Computed values

With DFT (PBEsol), we obtain for B1 NSc a volume of 11.1 Å³/atom. As measured, it has a volume of 10.94 Å³/atom (diffraction).

Calculations on Sb2Te3 (space group R-3m, #166) (-4.5% (0001) biaxial strain) with HSE06 hybrid DFT yield a theoretical band gap of 0.00 eV. In experiments on unstrained Sb2Te3 (tetradymite, R-3m), the band gap is 0.3 eV (298 K).

With HSE06@PBE, we obtain for a sheet of NbReS4 (+1.6% biaxial strain in its plane) a theoretical band gap of 1.40 eV.

With DFT (PBEsol), we obtain for C5Mo3Ta2 (space group P-6m2, #187) a theoretical band gap of 0.00 eV.

Calculations on COTiZn (space group R3m, #160) with DFT (PBE) yield a lowest optical phonon at the zone centre (negative if imaginary) of 135.2 cm⁻¹.

With PBE0, we obtain for KLaO6Sn2 (space group P4/mmm, #123) a theoretical band gap of 3.82 eV.

Calculations on FePt (space group P-6m2, #187) with DFT (PBEsol) yield a density of 15.44 g/cm³, a mean distance to the nearest neighbour of 2.654 Å, a lattice constant a of 2.691 Å, a lattice constant c of 4.303 Å and a mean distance from the Pt site to its 12 nearest neighbours of 2.673 Å. When FePt (tetraferroplatinum, tetragonal, P4/mmm) is measured, the density is 15.16 g/cm³.

Calculations on CuO4Zn3 (space group P3m1, #156) with MACE-MPA-0 (machine-learned potential) yield a bulk modulus of 128 GPa.

Calculations on rock-salt HfC (space group Fm-3m) (-1% uniaxial strain along [001]) with DFT (PBEsol) yield a volume of 12.1 Å³/atom.

Calculations on HfS8Sn2Zr (space group C2/m, #12) with MACE-MPA-0+D3(BJ) (machine-learned potential) yield a bulk modulus of 53 GPa.

Calculations on LuO8ScTa2 (space group P2, #3) with HSE06 hybrid DFT yield a theoretical band gap of 5.67 eV.

Calculations on β1-NiZn with DFT (PBE) yield a lattice constant a of 2.715 Å, a lattice constant c of 3.283 Å, a density of 8.515 g/cm³, a mean distance to the nearest neighbour of 2.526 Å, a shortest distance from Zn to its first shell of neighbours of 2.526 Å and a longest distance from Zn to its first shell of neighbours of 2.715 Å. In experiments on NiZn (P4/mmm), a = 2.73, c = 3.19 Å (L1_0).

Calculations on AuLiSb (space group P4_222, #93) with DFT-LDA yield a density of states within about 0.4 eV of the Fermi level of 0.408 states/eV per atom.

Calculations on pyrite-type MgTe2 (space group Pa-3, #205) with WC yield a hole mass (harmonic mean over directions) of 0.601 m_e.

With DFT (PBE), we obtain for AlAs2Li3Mo2O14 (space group P-1, #2) (+1.2% [001] uniaxial strain) a theoretical band gap of 2.82 eV.

Calculations on CCu3S (space group Amm2, #38) with DFT (PBE) yield an energy of formation of 0.53 eV/atom.

With r2SCAN meta-GGA, we obtain for Ga2InPSb2 (space group I-4m2, #119) a shear modulus (Hill average) of 32.61 GPa, a Young's modulus (Hill average) of 82.43 GPa, an elastic constant C11 of 108.1 GPa, an elastic constant C12 of 22.76 GPa and an elastic constant C13 of 42.68 GPa.

With DFT (PBEsol), we obtain for zinc-blende BP (space group F-43m) (-1.5% biaxial strain in the (111) plane) a static permittivity of 9.5. Measurements on unstrained BP (zincblende, F-43m) find a static permittivity of 11 (300 K).

With DFT (PBEsol), we obtain for AgAl6AuHf4 (space group C2/m, #12) (-2% (001) biaxial strain) (remark: doubtful: the average over energy may be far from the value at the Fermi level itself, and can even change the other way) a density of states within about 0.4 eV of the Fermi level of 0.651 states/eV per atom.

Calculations on LiNaO (space group P6_3/mmc, #194) with MACE-MPA-0 (machine-learned potential) yield an energy of formation of -1.54 eV/atom.

Calculations on a nanosheet of S2Se2TaW with DFT (PBEsol) yield a mean distance to the nearest neighbour of 2.457 Å, a height between the outermost atoms of 3.239 Å, a lattice constant a of 3.294 Å, a lattice constant b of 5.718 Å and a mean distance from the Ta site to its 6 nearest neighbours of 2.506 Å.

With MACE-MPA-0+D3(BJ) (machine-learned potential), we obtain for zinc-blende AlAs (space group F-43m, #216) a Vickers hardness (empirical estimate) of 5.324 GPa, a longitudinal speed of sound in a polycrystal of 6.099 km/s, a transverse speed of sound in a polycrystal of 3.080 km/s and an elastic Debye temperature of 362.7 K. As measured, it has a microindentation hardness of 5 GPa (sphalerite, 50 g load), a longitudinal speed of sound of 5.7 km/s (approximate, derived from GaAs/AlAs superlattice line frequencies with elastic model, along growth axis, Raman folded acoustic phonons) and a Debye temperature of 417 K (sphalerite).

Calculations on BaCaO6Sn2 (space group P4/mmm, #123) with DFT (PBE) yield a volume of 14.4 Å³/atom.

With DFT (PBEsol), we obtain for GeO8SiSn4 (space group P3m1, #156) an energy of formation of -1.48 eV/atom.

Calculations on AsBInSb (space group Pmm2, #25) (P = 1.5 GPa) with MACE-MPA-0 (machine-learned potential) (remark: doubtful: it relaxed to a cell whose proportions differ from the given one's by over 8%) yield a volume of 22.2 Å³/atom.

With PET-OMAD-S (machine-learned potential), we obtain for AsCd (space group Pbca, #61) (-0.8% (001) biaxial strain) a volume of 23.1 Å³/atom.

With DFT (PBE), we obtain for GaInO3 (space group Cm, #8) (remark: doubtful) a hole mass (harmonic mean over directions) of 2.574 m_e.

With DFT (PBEsol), we obtain for CdF3HMg (space group Cmcm, #63) a longest distance from H to its first shell of neighbours of 1.781 Å.

Calculations on Li2NbO6V (space group Amm2, #38) with DFT (PBEsol) yield a density of 3.240 g/cm³, a mean distance to the nearest neighbour of 1.816 Å, a lattice constant a of 5.431 Å, a lattice constant b of 6.422 Å, a lattice constant c of 7.458 Å and a mean distance from the V site to its 5 nearest neighbours of 1.817 Å.

With HSE06@PBE, we obtain for ordered InTe0.5Se0.5 (space group Cm, #8) a theoretical smallest direct gap of 0.693 eV.

With DFT-LDA, we obtain for AlGa2InO6 (space group Cm, #8) (+1% [010] uniaxial strain) a hole mass (harmonic mean over directions) of 2.901 m_e.

With DFT (PBEsol), we obtain for a nanosheet of Bi4Sb2Te9 (isotropic in-plane strain of -1%) an electron affinity of 4.23 eV.